Calculated properties

compound  symmetry  case  measured  method  remark  volume per atom [Å³/atom]
rock-salt silver(I) bromide  Fm-3m, no. 225  -  volume = 24.07 Å³/atom (diffraction)  r²SCAN  -  24.2
SnGe4Si  P3m1, no. 156  (11-20) in-plane biaxial strain of -0.75%  -  GFN1-xTB (tight binding)  -  24.9
HfZrSi2O8  P2  -  -  PBEsol  -  9.9
MgZnO2  Cm, no. 8  -  -  rigid-ion Morse (force field)  -  11.8
BaCaRu2O6  P4/mmm, no. 123  -  -  SevenNet-l3i5 (machine-learned potential)  -  12.7
CsRbPb2Sn2O7  P3  +3% uniaxial strain along [1-100]  -  PBEsol  doubtful: the cells may differ in a second way, such as a distortion that only some of them made, so their differences needn't come from the stated change  22.1
stannic oxide (SnO2)  P42/nmc, no. 137  -  SnO2 (P42/mnm): volume = 11.92 Å³/atom (diffraction)  WC  -  11.3
SnGeSi2O8  Cmm2, no. 35  (001) in-plane biaxial strain of -1%  -  r²SCAN  -  9.1
luzonite-type In3GaAs4  P-43m, no. 215  ε_[110] = -3%, uniaxial  -  LDA  -  25.7
Sc3AlN4  R-3m, no. 166  ε_[0001] = -1.6%, uniaxial  -  PET-MAD-S 1.6+D3(BJ) (machine-learned potential)  -  10.3
wurtzite SiGe  -  -  -  GFN1-xTB (tight binding)  -  23.2
BaPbSn2O6  Amm2, no. 38  -  -  r²SCAN  -  13.9
In4As3N  P-43m  -  -  GFN1-xTB (tight binding)  -  24.6
BaSrHfTiO6  Pmmm, no. 47  -  -  r²SCAN  -  13.3
Pb2ZrTaO6  P4/mmm, no. 123  (001) in-plane biaxial strain of -2.25%  -  WC  -  13.4
Sn2GeSe6  C2/m, no. 12  (001) in-plane biaxial strain of -2.4%  -  CHGNet 0.3.0+D3(BJ) (machine-learned potential)  -  23.6